Simulation summary

With MACE-MPA-0+D3(BJ) (machine-learned potential), we obtain for NbAs (I4_1md) a bulk modulus B of 237 GPa. As measured, it has a bulk modulus of 180 GPa (tetragonal, high-pressure XRD).